DFT results

[PBEsol+D3(BJ)] SnS2 (R-3m, rhombohedral), atomically thin sheet, 1 layer: VBM depth below vacuum = 6.78 eV; vs experiment: SnS2 (P-3m1): ionisation energy 6.44 eV (single crystal, 300 K, slight surface contamination, possible band bending, XPS)
[r2SCAN] PtGeTe (Pca21), (010) surface, 6.3 Å film: VBM depth below vacuum = 5.26 eV
[BEEF-vdW] CuCdAlS3 (Cm), (010) surface, 5.7 Å film: VBM depth below vacuum = 5.45 eV
[PBEsol] Al2GaP2As (Imm2, orthorhombic), (010)-oriented surface, 7.8 Å film: VBM depth below vacuum = 5.44 eV
[HISS] SrSnO3 (Cmcm, orthorhombic), (110)-oriented surface, 9.2 Å film: VBM depth below vacuum = 6.53 eV; vs experiment: SrSnO3 (Pnma): ionisation energy 8.024 eV (film, 11 nm, in situ UPS)
[HSE06] ScAlO3, (010)-oriented slab, about 8 Å thick (on the ordered crystal's own axes), with Ga for the outermost Sc: VBM depth below vacuum = 7.41 eV
[HISS] Na2ZnSiSe4 (I-4, tetragonal), (100)-oriented surface, 16.6 Å film: VBM depth below vacuum = 6.73 eV
[HSEsol] FeGeOSe (Pca2_1, orthorhombic), atomically thin sheet, 2 layers (remark: not the ground state; doubtful: the cells may differ in a second way, such as a distortion that only some of them made, so their differences needn't come from the stated change): VBM depth below vacuum = 5.14 eV
[optB88-vdW] Ca3W2N6, (101)-oriented slab, about 8 Å thick (on the ordered crystal's own axes): VBM depth below vacuum = 4.59 eV
[rev-vdW-DF2] Al3B2As5 (R3m, rhombohedral), (11-20)-oriented surface, 7.5 Å film: VBM depth below vacuum = 5.11 eV
[PBEsol] KAuCl2 (C2/m), (100) surface, 8.1 Å film: VBM depth below vacuum = 6.41 eV
[TASK] PbMn2Br6 (C2/m, monoclinic), atomically thin sheet, 1 layer: VBM depth below vacuum = 6.99 eV
[optB88-vdW] Hf3Ti2S5Se5 (Cm, monoclinic), atomically thin sheet, 1 layer: VBM depth below vacuum = 5.86 eV
[mBEEF] SrPb2F6 (Immm, orthorhombic), (110)-oriented surface, 10.1 Å film: VBM depth below vacuum = 7.05 eV
[r2SCAN+D3(BJ)] In4S2Se3Te (Pm, monoclinic), atomically thin sheet, 2 layers (remark: doubtful): VBM depth below vacuum = 6.09 eV
[LDA] YInSnBr6 (P312, trigonal), (11-20)-oriented surface, 7.4 Å film: VBM depth below vacuum = 6.16 eV
[r2SCAN] LaInO3 (P21/m), (010) surface, 8.2 Å film: VBM depth below vacuum = 5.39 eV
[r2SCAN] BeHgS2 (Pmn2_1, orthorhombic), (010)-oriented surface, 7.6 Å film: VBM depth below vacuum = 5.66 eV
[rVV10] SrI2 (R-3m, rhombohedral), atomically thin sheet, 1 layer: VBM depth below vacuum = 6.90 eV
[vdW-DF2] PbSnO3 (C2/m, monoclinic), (110)-oriented surface, 12.7 Å film: VBM depth below vacuum = 5.83 eV
[LDA] SnZnSe2 (P63mc), sheet, 2 layers (remark: doubtful): VBM depth below vacuum = 6.32 eV
[r2SCAN+D3(BJ)] PH4I (P4/nmm, tetragonal), atomically thin sheet, 3 layers: VBM depth below vacuum = 6.97 eV
[PBEsol] YNbO4 (P2/c, monoclinic), (010)-oriented surface, 5.4 Å film: VBM depth below vacuum = 7.05 eV
[r2SCAN] Bi2Sb2S3Se3, P at the Sb position (6-fold site) in a sheet, 1 in 12 (remark: doubtful): VBM depth below vacuum = 5.61 eV